Computed values

| crystal | space group | case | theory | remark | result | measured |
|---|---|---|---|---|---|---|
| Sr₂Fe₃CuAs₄ | #132 | - | DFT-r2SCAN | - | volume 20.0 Å³/atom | - |
| Ag2In2HfTiS8 | P2221 | - | r2SCAN+rVV10 | - | magnetic moment 0.00 μB/atom | - |
| CH3NH3TlGe2Cl6 | P1 | carriers: holes | HSE06 with spin-orbit coupling where it matters, at 300 K | - | density-of-states mass of the holes in HSE06 0.78 mₑ | - |
| Cu₄Ga₃AlTe₈ | #5 | - | r2SCAN+rVV10 | - | bulk modulus 58 GPa | - |
| ordered Sc₀.₅In₀.₅N | #166 | - | DFT-HSE06 | - | computed least direct gap 3.69 eV; computed band gap with spin-orbit coupling 3.06 eV | - |
| BaSrZnGaPO₃ | #129 | - | HSE06+D3 | - | volume 15.3 Å³/atom | - |
| Fe₅AlB₄(041) | #47 | - | DFT-r2SCAN | - | surface energy 2.37 J/m2 | - |
| TaW2 | Cmcm | - | DFT-r2SCAN | - | volume 16.5 Å³/atom | - |
| Li₂Au₃ | #83 | - | DFT (LDA) | - | density 13.52 g/cm³; energy above competing phases 7 meV/atom; states at Fermi level 0.22 per eV per atom | - |
| K₂PdS | #63 | - | HSE06 with spin-orbit coupling | - | computed band gap 1.21 eV | - |
| RbKBi(BO₃)(CO₃) | #166 | - | r2SCAN+rVV10 | - | density 4.65 g/cm³; energy above competing phases 36 meV/atom; cohesive energy 5.15 eV/atom | - |
| Sc6Ge7Br | Cmcm | - | r2SCAN+rVV10 | - | shear modulus 52 GPa; Young's modulus 126 GPa | - |
| Zr3NiPt2In2Sb | Imm2 | - | DFT-r2SCAN | - | density 9.47 g/cm³; energy above competing phases 33 meV/atom; cohesive energy 5.38 eV/atom; states at Fermi level 0.60 per eV per atom | - |
| Ac4SbAs2N | I-42d | - | DFT-r2SCAN | - | density 7.76 g/cm³; energy above competing phases 50 meV/atom; cohesive energy 4.94 eV/atom | - |
| K₂Sb₄O₁₁(101̄1) | #167 | - | DFT-r2SCAN | - | adsorption energy of H on an anion -2.30 eV | - |
| La₃YO₆(111) | #206 | - | DFT-r2SCAN | - | ionization potential 4.92 eV | - |
| Zn₃Ta₂O₈ | #15 | - | DFT-HSE06 | - | computed band gap 5.40 eV | band gap 4.5 eV (powder, UV-Vis diffuse reflectance) |
| ScClF₂ | #65 | - | HSE06+D3 | - | computed band gap 5.51 eV | - |
| Cr₃MnFe₄Al₈Si₈ | #35 | - | DFT-r2SCAN | the magnetic order is undecided | magnetic moment 0.04 μB/atom | - |
| silver(I) tellurate | #60 | - | DFT-r2SCAN | - | formation energy -0.66 eV/atom | - |
| TiNb₂S₆ | #156 | - | r2SCAN+rVV10 | - | formation energy -1.32 eV/atom | - |
| Li₂CaLuMgAlN₄ | #14 | - | DFT-r2SCAN | - | bulk modulus 134 GPa | - |
| CsYAu₄ | #191 | - | DFT-r2SCAN | - | surface energy of the lowest termination of the easiest face 0.18 J/m²; work function of the lowest termination of the easiest face 1.99 eV | - |
| Ba2La3Ti3NbO15 | P3c1 | - | DFT-HSE06 | - | magnetic moment 0.00 μB/atom | - |
| tellurium(VI) fluoride(21̄1̄6) | #148 | - | r2SCAN+rVV10 | - | surface energy 0.13 J/m2 | - |
| HgCd₃Te₂Se₂(210) | #31 | - | r2SCAN+rVV10 | - | surface energy 0.32 J/m2 | - |
| As₁₅Te₂S₁₆Br₁₅ | #1 | spin polarisation off | HSE06+D3 | - | computed band gap 1.27 eV | - |
| Sr5Cd12SnAs12 | P-31m | - | r2SCAN+rVV10 | - | density 6.15 g/cm³; energy above competing phases 14 meV/atom; cohesive energy 2.85 eV/atom | - |
| LiCa2AlAs2Se | P2/m | - | DFT-r2SCAN | - | shear modulus 40 GPa; Young's modulus 96 GPa | - |
| Sc₂HfN₃ | #164 | isolated O impurity | DFT-r2SCAN | - | heat of solution of O on N's site -6.61 eV; heat of solution of O on N's site at saturation -0.52 eV; change of volume by one atom of O on N's site -1.2 Å³ | - |
| LuRhAl | #62 | - | DFT-r2SCAN | - | density 9.27 g/cm³; energy above competing phases -40 meV/atom; cohesive energy 5.42 eV/atom; states at Fermi level 0.49 per eV per atom | - |
| La₄IrP₂F₂ | #166 | - | DFT-r2SCAN | - | volume 23.8 Å³/atom | - |